Computed values

MgO (space group P4_2/mnm, #136)
functional: DFT (PBEsol)
cell volume per atom: 12.4 Å³ per atom
measured: MgO (Fm-3m): volume 9.35 Å³/atom (300 K, diffraction)

Cs2Na2Mg4As3P (space group I4mm, #107)
functional: DFT (PBEsol)
remark: without LO-TO splitting
highest optical phonon frequency at Γ: 348 cm⁻¹

TiPdSi (space group P-6m2, #187)
functional: DFT (r2SCAN)
calculated density: 6.896 g/cm³
⟨d_NN⟩: 2.553 Å
lattice parameter a: 4.192 Å
c: 2.885 Å
average Ti-site bond length (14 nearest neighbors): 2.827 Å

CaB2TiO6 (space group R-3c), on the lattice of CaB2HfO6
functional: MACE-MPA-0 (machine-learned potential)
lowest optical phonon frequency at Γ (imaginary shown as negative): 48.59 cm⁻¹

CaScNi2As2 (space group P-3m1, #164)
functional: hybrid DFT (HSE06)
remark: doubtful: it includes the strain energy of another functional's geometry
formation energy per atom: -1.02 eV atom⁻¹

BeZn4Se3Te2 (space group Imm2, #44), uniaxially strained by -1% along [010]
functional: DFT (r2SCAN)
remark: without LO-TO splitting
highest optical phonon frequency at Γ: 485 cm⁻¹

Zr3RuZn2 (space group P4/mmm, #123)
functional: PET-OMat-S (machine-learned potential)
remark: without LO-TO splitting
highest optical phonon frequency at Γ: 215 cm⁻¹

cubic Sr2MgMoO6
functional: hybrid DFT (HSE06)
calculated E_g: 3.40 eV
measured: Sr2MgMoO6 (I4/m): band gap 2.7 eV (powder, diffuse reflectance)

Na2SeS (space group P63mc)
functional: DFT (PBEsol)
formation energy per atom: -0.82 eV atom⁻¹

In3Al2P2As3 (space group Imm2, #44), sheared by +3% between the [100] and [001] axes
functional: MACE-MPA-0 (machine-learned potential)
total energy per atom referenced to zero strain: 2.949 meV/atom
shear component of the stress tensor: 1.221 GPa

TiAgZnAl (space group F-43m, #216)
functional: DFT (r2SCAN)
electron-phonon coupling strength λ: 0.461
electron mean free path (EMFP) at 300 K: 3.867 nm

Ba4TeSI2 (space group P2/m)
functional: r2SCAN+SOC
DOS within ~0.2 eV of E_F: 0.472 states/eV per atom

ZnNbF6 (space group P312, #149), (0001)-plane biaxial strain: +0.8%
functional: DFT (r2SCAN)
lowest optical phonon frequency at Γ (imaginary shown as negative): 95.33 cm⁻¹

Mo2IrSi3 (space group P4/mmm, #123), +3% (110) biaxial strain, out-of-plane dimension fixed
functional: HSE03
lowest optical phonon frequency at Γ (imaginary shown as negative): -30.96 cm⁻¹

Ba3PdO4 (space group I4/mmm)
functional: GAM
calculated E_g (direct): 1.837 eV

SnSiS2Se2 (space group C2, #5)
functional: DFT (r2SCAN)
remark: without LO-TO splitting
highest optical phonon frequency at Γ: 524 cm⁻¹

AgAl3 (space group Cmcm)
functional: DFT (LDA)
DOS within ~0.2 eV of E_F: 0.353 states/eV per atom

La3As2Bi (space group P-3m1, #164)
functional: DFT (PBEsol)
formation energy per atom: -1.36 eV atom⁻¹

Cu3Sc3SiSe8 (space group P-4, #81), -3.6% (001) biaxial strain, out-of-plane dimension fixed
functional: DFT (PBEsol)
remark: without LO-TO splitting
highest optical phonon frequency at Γ: 421 cm⁻¹

TaTiMoS6 (space group P3m1, #156)
functional: DFT (LDA)
remark: doubtful: it includes the strain energy of another functional's geometry
formation energy per atom: -1.16 eV atom⁻¹

Na2LiSbS4 (space group P-42m)
functional: TM
cell volume per atom: 35.3 Å³ per atom

HfNb3N4 (space group Pmm2, #25)
functional: MS0
remark: doubtful: it includes the strain energy of another functional's geometry
formation energy per atom: -1.29 eV atom⁻¹

ordered BaS0.2Se0.8 (space group Immm, #71)
functional: DFT (PBEsol)
cell volume per atom: 34.4 Å³ per atom

CoPt5Ni2 (space group I4/mmm, #139)
functional: DFT (LDA)
remark: doubtful: it includes the strain energy of another functional's geometry
mixing enthalpy with respect to Pm-3m Co3Ni and Pm-3m Pt3Ni: 12.01 meV/atom